1. rock-salt NaCl (Fm-3m): GW (G₀W₀@PBE) theoretical electronic band gap 7.96 eV [expt.: band gap 8.61 eV (NaCl structure)]
2. Au2Ag3In5Bi2 (Cm, No. 8): revPBE theoretical electronic band gap 0.00 eV
3. Ni2Cu3Al3 (C2/m, No. 12): LDA theoretical electronic band gap 0.00 eV
4. BaPbBr6 (R-3m, No. 166): PBEsol theoretical electronic band gap 0.00 eV
5. InF3 (Pm-3m), -1% biaxial strain in the (110) plane: PBE theoretical electronic band gap 3.63 eV [expt.: unstrained InF3 (R-3c): band gap 8.2 eV]
6. In4Ga4Se6TeS (Amm2, No. 38): PBEsol theoretical electronic band gap 0.00 eV
7. InSn2NbO6 (P4/mmm, No. 123), lattice fixed to that of InPb2NbO6: HSE06@PBE (remark: doubtful: the step to a band edge, which was taken from another method's bands, may not hold here) theoretical electronic band gap 2.51 eV
8. Y2CdSe4 (Fd-3m), at 1 GPa: WC theoretical electronic band gap 0.48 eV
9. MoCr2Si6 (C222, No. 21), (001)-plane biaxial strain: -2.4%, cell clamped out of plane: PBEsol theoretical electronic band gap 0.25 eV
10. cubic perovskite strontium titanium trioxide, biaxially strained by +2.4% in the (001) plane: HSE06 theoretical electronic band gap 3.00 eV [expt.: unstrained SrTiO3 (Pm-3m): band gap 3.2 eV (298 K)]
11. AgCuCoSn (F-43m), at 5 GPa: PBE theoretical electronic band gap 0.00 eV
12. AgCuGa2Se4 (I-4, No. 82), pressure: 6 GPa: RPBE theoretical electronic band gap 0.53 eV
13. Mo3C2P (R32, No. 155): PBEsol theoretical electronic band gap 0.00 eV
14. wurtzite aluminium nitride (P63mc, No. 186), pressure: 6 GPa: HSEsol theoretical electronic band gap 5.60 eV [expt.: AlN (adamantine, P63mc) at ambient pressure: band gap 6.2 eV (300 K)]
15. Zn2SeTe (P3m1): PBEsol theoretical electronic band gap 0.47 eV [expt.: ZnSe0.5Te0.5 (alloy, F-43m): band gap 2.12 eV]
16. YInSc5N7 (Cm, No. 8), biaxially strained by +2% in the (001) plane: PBEsol theoretical electronic band gap 0.33 eV
17. AlInSb2 (F-43m, No. 216): HSE06 theoretical electronic band gap 1.38 eV
18. B1 strontium monoselenide: PBE+D3 theoretical electronic band gap 2.19 eV [expt.: optical gap 3.73 eV (NaCl type, 300 K, absorption edge)]
19. WZ gallium monoarsenide, -1.5% [11-20] uniaxial strain: r²SCAN theoretical electronic band gap 0.93 eV [expt.: unstrained GaAs (phase not stated): band gap 1.4 eV (cesiated surface)]
20. AgZrS2 (R3m, No. 160), lattice fixed to that of LiZrS2: LDA theoretical electronic band gap 0.00 eV
21. HfGeO4 (hafnium germanate) (P-4m2, No. 115): r²SCAN theoretical electronic band gap 1.42 eV
22. NiAs-type molybdenum mononitride (P63/mmc, No. 194), biaxially strained by -1.6% in the (11-20) plane: PBEsol theoretical electronic band gap 0.00 eV [expt.: unstrained MoN (hexagonal, ordered, P63mc): band gap 0 eV (a metal, no gap)]
23. MgZnO2 (P3m1, No. 156): HSE06@PBE theoretical electronic band gap 3.47 eV [expt.: MgZnO2 (alloy, P63mc): band gap 4.5 eV (film)]
24. MgHgS2 (R3m, No. 160): PBE0@PBE theoretical electronic band gap 2.38 eV
25. B6O (R-3m), +0.8% uniaxial strain along [1-100]: HSE06@PBE theoretical electronic band gap 2.81 eV
26. TlPbI3 (thallium lead triiodide) (Pm-3m, No. 221), pressure: 2 GPa: HSE06 theoretical electronic band gap 1.63 eV [expt.: TlPbI3 (perovskite-like) at ambient pressure: band gap 2.3 eV]
27. In2GaAlO6 (R3, No. 146), biaxially strained by +2.4% in the (0001) plane: HSE06@PBE theoretical electronic band gap 3.18 eV
28. cubic perovskite lanthanum aluminium oxide: GW (G₀W₀@PBE) theoretical electronic band gap 4.74 eV [expt.: LaAlO3 (amorphous): band gap 5.6 eV]
29. InSbI6 (R3, No. 146): r²SCAN+D3(BJ) theoretical electronic band gap 1.61 eV
30. spinel Co2AlO4: PBE theoretical electronic band gap 0.00 eV
31. RbAlPBr (Cc): PBEsol theoretical electronic band gap 1.96 eV
32. PbHfNP, two-dimensional (2D) nanosheet, biaxially strained in plane by -3%: PBE theoretical electronic band gap 0.00 eV